[PET-OMAD-S (machine-learned potential)] Sc2InN3 [P2/m]: bulk modulus = 193 GPa
[r²SCAN] Al4GaN3O3 [Pmm2]: theoretical band gap = 3.74 eV
[MACE-MPA-0 (machine-learned potential)] trigonal GaInBP3 [P3m1, No. 156]: bulk modulus = 77 GPa
[r²SCAN] SnGe5Si2 [Cmm2]: formation energy = 0.06 eV/atom
[r²SCAN] cubic Zn5Sr [F-43m, No. 216]: volume = 18.6 Å³/atom [observed: Zn5Sr (Pnma): volume = 19.59 Å³/atom (diffraction)]
[GGA-PBEsol] Ba3Hf2ZrO9 [P-3m1]: elastic constant C33 = 287.2 GPa, elastic constant C44 = 114.5 GPa, Poisson's ratio (Hill average) = 0.244, longitudinal speed of sound in a polycrystal = 6.296 km/s, transverse speed of sound in a polycrystal = 3.663 km/s, elastic Debye temperature = 496.7 K
[r²SCAN] monoclinic BiPbO2F [P2_1/m, No. 11]: static dielectric constant = 27.1
[LDA] cubic CuNiTe [F-43m, No. 216]: density of states within about 0.2 eV of the Fermi level = 0.477 states/eV per atom, mean Fermi velocity = 6.418 10⁵ m/s, Drude plasma energy (mean over directions) = 5.886 eV, resistivity times mean free path, ρλ (mean over directions) = 9.564 10⁻¹⁶ Ω m²